First-principles data

compound; space group; measured; theory; remark; calculated band gap [eV]
Sr2SnO4; P42/ncm; Sr2SnO4 (Cmce): optical gap = 4.6 eV (roughly, at an unstated temperature, by optical absorption); DFT-HSE06; -; 4.64
rhombohedral ordered Mg0.5Cd0.5O; R-3m, rhombohedral; -; DFT-r2SCAN; -; 2.03
orthorhombic MgGa2SiN4; Pmn21, orthorhombic; -; evGW0; -; 5.10
rhombohedral CIPSe (CuInP2Se6); R-3, rhombohedral; -; HSE06 with spin-orbit coupling; -; 1.60
tetragonal AgMg2AlS4; I-42m, tetragonal; -; DFT-HSE06; -; 3.52
orthorhombic potassium tetracyanoplatinate(II) (K2Pt(CN)4); Pccn, orthorhombic; -; DFT-HSE06; -; 3.77
In2TiO5; Pnma; -; DFT-HSE06; -; 3.69
YTe2; P4/nmm; -; r2SCAN+rVV10; -; 0.00
tetragonal Zr3SnO8; I-42m, tetragonal; -; an optimally tuned hybrid with spin-orbit coupling; -; 5.96
orthorhombic BeHCl; Immm, orthorhombic; -; DFT-HSE06; -; 5.92
ErNi2Ge2; I4/mmm; -; DFT-r2SCAN; 4f levels left out; 0.00
tetragonal MgAl2SiN4; I-42m, tetragonal; -; DD-r2SCANH; -; 5.51